First-principles data

## CaS (P63/mmc)
GW (G₀W₀@PBE) results
computed smallest direct gap: 4.409 eV
experiment: CaS (NaCl type, Fm-3m): smallest direct gap 5.34 eV (single crystal, 2 K, direct gap at X point)

## SiO2 (C2221, No. 20), (001)-plane biaxial strain: -2%
GGA-PBEsol results
strain energy E_s: 2.632 meV atom⁻¹
mean in-plane stress σ_∥ (positive = tensile): -1.653 GPa

## TlAuBi2 (P4/mmm, No. 123)
GGA-PBEsol results
remark: doubtful: the cell is unstable against strain in DFT
C11: 54.26 GPa
C12: 87.29 GPa
C13: 59.68 GPa
C33: 65.46 GPa
C44: 8.91 GPa

## RuIr2Ni3Si3 (Amm2, No. 38)
SevenNet-l3i5 (machine-learned potential) results
K_0: 248 GPa

## CuGaOTe (P3m1, No. 156)
MACE-MPA-0 (machine-learned potential) results
volume per atom: 19 Å³/atom

## SnSi2O6 (C222, No. 21), using the GeSi2O6 cell parameters
PBE+U results
computed E_gap: 3.5 eV

## GeSi3C3Sn (P3m1, No. 156), pressurized to 9 GPa
r²SCAN results
D(E) averaged from about 0.2 eV below to about 0.2 eV above E_F: 0.139 states/eV per atom

## ordered Mg0.5Zn0.5O (R3m, No. 160)
HSE results
computed smallest direct gap: 3.269 eV
experiment: Mg0.5Zn0.5O (alloy, P63mc): band gap 4.5 eV (film)

## CsCl (Fm-3m), on the lattice of RbCl
GGA-PBEsol results
average distance from each atom to its closest neighbor: 3.272 Å
avg. NN distance at the Cs site (6 neighbors): 3.272 Å

## Er4RhNi6P6 (Im-3m)
GGA-PBE results
volume per atom: 14 Å³/atom

## Sc3AlN4 (P-43m), -0.75% uniaxial strain along [110]
r²SCAN results
hole conductivity effective mass (directional harmonic mean): 1.950 m_0
strain energy E_s: 0.409 meV atom⁻¹
uniaxial stress (tension positive): -1.164 GPa

## LaTaO4 (P2/c), on the lattice of YTaO4
r²SCAN results
computed smallest direct gap: 4.736 eV